Computed values

Q: What does MACE-MPA-0 (machine-learned potential) give for AgCdAsO4 (I-4) (remark: without LO-TO splitting)?
A: The highest zone-center phonon frequency is 768 cm-1.

Task: estimate the DFT-r2SCAN result for NaAuBaTeSe (P2) (-2.4% uniaxial strain along [010]) (remark: without LO-TO splitting).
Answer: highest zone-center phonon frequency 223 cm-1

Q: What does DFT-PBEsol give for Rb2CdF2Cl2 (I4/mmm) (remark: without LO-TO splitting)?
A: The highest zone-center phonon frequency is 311 cm-1.

Q: What does DFT-HSE06 give for Lu2Al2GaN5 (R-3m) (remark: without LO-TO splitting)?
A: The highest zone-center phonon frequency is 739 cm-1.

Task: estimate the DFT-PBEsol result for BaAg2Br8 (I422) (remark: without LO-TO splitting).
Answer: highest zone-center phonon frequency 215 cm-1

Task: estimate the PET-OMat-S (machine-learned potential) result for Ca3AuAl3Ge2 (P-62m) (remark: without LO-TO splitting).
Answer: highest zone-center phonon frequency 298 cm-1

Task: estimate the DFT-PBEsol result for LiCa2AgBr6 (R3) (+3% uniaxial strain along [1-100]) (remark: without LO-TO splitting).
Answer: highest zone-center phonon frequency 236 cm-1

Task: estimate the DFT-PBEsol result for HfTiN2S (I4mm) (-0.5% biaxial strain in the (001) plane) (remark: without LO-TO splitting).
Answer: highest zone-center phonon frequency 683 cm-1

Task: estimate the DFT-PBEsol result for Cs4Li4Te3S (I4mm) (remark: without LO-TO splitting).
Answer: highest zone-center phonon frequency 339 cm-1

Task: estimate the rev-vdW-DF2 result for RhPt2Zn (Cmmm) (remark: without LO-TO splitting).
Answer: highest zone-center phonon frequency 227 cm-1

Task: estimate the MACE-MPA-0 (machine-learned potential) result for BaSrHf3S8 (Cm) (remark: without LO-TO splitting).
Answer: highest zone-center phonon frequency 341 cm-1

Q: What does PET-OMat-S (machine-learned potential) give for Mg3Au4Sn (Im-3m) (remark: without LO-TO splitting)?
A: The highest zone-center phonon frequency is 219 cm-1.

Task: estimate the DFT-r2SCAN result for Y4FeRuNi2 (I4/mmm) (remark: without LO-TO splitting).
Answer: highest zone-center phonon frequency 218 cm-1

Q: What does DFT-PBEsol give for cubic Mn2FeGa (-3% biaxial strain in the (001) plane, other dimensions held) (remark: doubtful; without LO-TO splitting)?
A: The highest zone-center phonon frequency is 312 cm-1.

Q: What does MACE-MPA-0 (machine-learned potential) give for LuCoBN (P4/nmm) (remark: without LO-TO splitting)?
A: The highest zone-center phonon frequency is 913 cm-1.

Task: estimate the DFT-PBEsol result for La4Zn2O (I4/mmm) (remark: without LO-TO splitting).
Answer: highest zone-center phonon frequency 340 cm-1

Q: What does DFT-r2SCAN give for Ga5AlN6 (Cmmm) (-2% biaxial strain in the (001) plane) (remark: without LO-TO splitting)?
A: The highest zone-center phonon frequency is 696 cm-1.

Task: estimate the r²SCAN+D3(BJ) result for NbBSe (R-3m) (+1.5% uniaxial strain along [1-100]) (remark: without LO-TO splitting).
Answer: highest zone-center phonon frequency 674 cm-1

Task: estimate the DFT-HSE06 result for TiGeO4 (I-4m2) (-3.6% biaxial strain in the (110) plane) (remark: without LO-TO splitting).
Answer: highest zone-center phonon frequency 795 cm-1

Task: estimate the DFT-PBEsol result for MgSc2Al (Fm-3m) (remark: without LO-TO splitting).
Answer: highest zone-center phonon frequency 285 cm-1

Q: What does r²SCAN+D3(BJ)-ATM give for RbLuO2 (P63/mmc) (remark: without LO-TO splitting)?
A: The highest zone-center phonon frequency is 505 cm-1.

In the lab, Li2CO3 (C2/c) shows a highest zone-centre phonon of 1468 cm⁻¹ (powder, ATR infrared spectroscopy).
Q: What does DFT-r2SCAN give for zabuyelite (lithium carbonate) (C2/c) (remark: without LO-TO splitting)?
A: The highest zone-center phonon frequency is 1490 cm-1.

Q: What does MACE-MPA-0+D3(BJ) (machine-learned potential) give for SiCl3Br (Pmn21) (remark: without LO-TO splitting)?
A: The highest zone-center phonon frequency is 564 cm-1.

Measurements on ZnSe (zinc blende, F-43m) find a highest zone-centre phonon of 205 cm⁻¹ (powder, 300 K, Raman scattering).
Q: What does PET-MAD-S 1.6 (machine-learned potential) give for ZnSe (zinc(II) selenide) (R3m) (remark: without LO-TO splitting)?
A: The highest zone-center phonon frequency is 244 cm-1.

Q: What does PET-OMat-S (machine-learned potential) give for ZrMo2N3 (P4/nmm) (remark: without LO-TO splitting)?
A: The highest zone-center phonon frequency is 578 cm-1.

Q: What does DFT-PBEsol give for Ca2AuBi (Fm-3m) (remark: without LO-TO splitting)?
A: The highest zone-center phonon frequency is 175 cm-1.

Task: estimate the MACE-MPA-0 (machine-learned potential) result for Mg2Zn3Se5 (I4/mmm) (remark: without LO-TO splitting).
Answer: highest zone-center phonon frequency 226 cm-1

Q: What does DFT-HSE06 give for In3GaP2As2 (Amm2) (+3.38% shear strain between [100] and [010]) (remark: doubtful: the differences between the cells may be largely numerical noise or rounding; without LO-TO splitting)?
A: The highest zone-center phonon frequency is 332 cm-1.

Task: estimate the DFT-HSE06 result for HfTi3P4 (Pm-3m) (remark: without LO-TO splitting).
Answer: highest zone-center phonon frequency 414 cm-1

Task: estimate the DFT-r2SCAN result for Cs2K2TiTe4 (C222) (remark: without LO-TO splitting).
Answer: highest zone-center phonon frequency 284 cm-1

Q: What does DFT-r2SCAN give for AlInSbBi (Pmm2) (-1.6% biaxial strain in the (010) plane) (remark: without LO-TO splitting)?
A: The highest zone-center phonon frequency is 303 cm-1.

Task: estimate the PET-OMAD-S (machine-learned potential) result for LaCu2SiAs (I4mm) (remark: without LO-TO splitting).
Answer: highest zone-center phonon frequency 334 cm-1